DFT results

crystal & space group & case & theory & remark & result & experimental value \\
\hline
Pb3C2Ge & I-4m2 & - & PET-OMAD-S (machine-learned potential) & - & Voigt–Reuss–Hill shear modulus 27.51 GPa; modulus of elasticity (Hill average) 72.16 GPa; second-order elastic constant C11 99.64 GPa; second-order elastic constant C12 43.37 GPa; second-order elastic constant C13 49.67 GPa; second-order elastic constant C33 89.13 GPa & - \\
HfSi₂O₆ & C2 & - & SevenNet-0 (machine-learned potential) & - & cell volume per atom 16.7 Å^3/atom & - \\
Ca3Fe3Sb4 & Fdd2 & - & PBE & - & unit cell dimension a 13.83 angstrom; unit-cell parameter b 14.00 angstrom; c-axis length 9.875 angstrom & - \\
zinc blende Si₀.₅Ge₀.₅ & - & biaxial ε∥ = +1.6%, (110) plane & WC & - & cell volume per atom 22.0 Å^3/atom & - \\
PbCaSb4O12 & P-31m & +2% uniaxial strain along [1-100], other dimensions held & PBEsol & doubtful & strain energy Es 3.782 meV/atom & - \\
aluminum antimonide & Pmmn & - & LDA & - & cell volume per atom 22.6 Å^3/atom & AlSb (F-43m): volume = 28.86 Å³/atom (diffraction) \\
Hf2S2SeTe & P3m1 & - & rev-vdW-DF2 & - & ρ_calc 7.095 g/cm3; average nearest-neighbor distance ⟨dNN⟩ 2.635 angstrom; unit cell dimension a 3.617 angstrom; c-axis length 12.97 angstrom; mean distance d_avg of the 6 nearest atoms from the Hf site 2.681 angstrom & - \\
ordered Mg₀.₇₅Zn₀.₂₅Te & P4̄3m & biaxial ε∥ = -1%, (111) plane & PBE & - & me* 0.16 m₀ & - \\
HfWCo₂ & P4/mmm & - & PBEsol & - & DOS within ~0.2 eV of EF 0.958 states/eV per atom; average electron speed at the Fermi level 2.987 10⁵ m/s & - \\
ordered ZrS₁.₅Te₀.₅ & P3m1 & lattice fixed to that of Sn₂S₃Te & PBE+D3(BJ) & - & average nearest-neighbor distance ⟨dNN⟩ 2.621 angstrom; mean distance d_avg of the 6 nearest atoms from the Zr site 2.654 angstrom & - \\
BiSbSeTe₂ & - & two-dimensional (2D) nanosheet, uniaxial strain of +3.2% in the sheet plane, transverse to the shortest primitive vector & MACE-MPA-0 (machine-learned potential) & - & lowest Γ-point phonon frequency excluding acoustic modes (imaginary reported as negative) 37.47 1/cm & - \\
Ti₂N₂O & Cmc2₁ & - & PBEsol & - & cell volume per atom 16.3 Å^3/atom & - \\
HgBe2SeTe2 & I-4m2 & - & PET-OMAD-S (machine-learned potential) & - & B0 57 GPa & - \\
Sc2Al3BN6 & Cm & - & PET-OMat-S (machine-learned potential) & without LO-TO splitting & highest-frequency Γ mode without LO–TO splitting 967 1/cm & - \\
Ba₆AgIn & P6̄m2 & - & r2SCAN+SOC & - & DOS within ~0.2 eV of EF 1.317 states/eV per atom & - \\
Cd3F2Br4 & I4/mmm & +2.4% biaxial strain in the (001) plane & r2SCAN & - & calculated energy gap 2.39 eV & - \\
Cd5S3Se2 & R3m & - & LDA & - & reciprocal of the direction-averaged inverse hole effective mass 0.175 m₀ & - \\
InSbTe₃ & - & two-dimensional (2D) nanosheet, ε = +2% along the shortest lattice translation, zero transverse strain & PBE & doubtful & conduction band minimum below the vacuum level 4.61 eV & - \\
SrBiS₂F & P4/nmm & - & PET-MAD-S 1.6+D3(BJ) (machine-learned potential) & - & cell volume per atom 22.6 Å^3/atom & volume = 22.98 Å³/atom (300 K, diffraction) \\
scandium nitride & P6̄m2 & - & HSEsol & - & calculated energy gap 0.84 eV & ScN (Fm-3m): band gap = 0.9 eV \\
MgPbF₆ & P4/mmm & - & PBEsol & - & cell volume per atom 17.9 Å^3/atom & MgPbF6 (R-3): volume = 13.88 Å³/atom (diffraction) \\
Mg₃S₂Se & I4̄m2 & - & PBE+D4+U & without LO-TO splitting & highest-frequency Γ mode without LO–TO splitting 374 1/cm & - \\
ordered In₀.₅Ga₀.₅P₀.₅Sb₀.₅ & Pmm2 & biaxial ε∥ = -2.4%, (100) plane & SevenNet-l3i5+D3(BJ) (machine-learned potential) & - & cell volume per atom 26.2 Å^3/atom & - \\
YAl₃O₆ & R3 & - & PET-OMat-S (machine-learned potential) & without LO-TO splitting & highest-frequency Γ mode without LO–TO splitting 720 1/cm & - \\
PbMgS₂ & R3m & under 6 GPa pressure & rev-vdW-DF2 & - & cell volume per atom 24.9 Å^3/atom & - \\
RbAg₇Co₂O₆ & C2/m & - & PBE+U & - & cell volume per atom 16.2 Å^3/atom & - \\
rock-salt InN & Fm-3m & - & PBE & - & B0 154 GPa & bulk modulus = 163 GPa (rock-salt, high-pressure phase, zero-pressure value, energy-dispersive XRD) \\
ordered In₀.₂₅Ga₀.₅Al₀.₂₅Sb & Pmm2 & -1% [100] uniaxial strain & PBEsol & - & strain energy Es 0.687 meV/atom; uniaxial stress (tension positive) -0.742 GPa & - \\
lanthanum lutetium oxide & P3m1 & - & PBE & - & calculated minimum direct band gap 4.379 eV & LaLuO3 (Pnma): optical gap = 5.6 eV (at an unstated temperature, on a single crystal) \\
DyAuGe & P6₃mc & - & PBEsol & - & ρ_calc 11.74 g/cm3; average nearest-neighbor distance ⟨dNN⟩ 2.726 angstrom; unit cell dimension a 4.413 angstrom; c-axis length 7.248 angstrom; mean distance d_avg of the 14 nearest atoms from the Dy site 3.204 angstrom & a = 4.411, c = 7.287 Å (diffraction) \\
orthorhombic zinc germanium nitride & - & biaxial ε∥ = +3%, (001) plane & r2SCAN & - & calculated energy gap 1.90 eV & unstrained ZnGeN2 (Pna21): band gap = 3.3 eV (approximate value) \\
Mo₂ReS₅Se & - & two-dimensional (2D) nanosheet, +1.6% equibiaxial in-plane strain & LDA & doubtful & vacuum work function 4.37 eV & - \\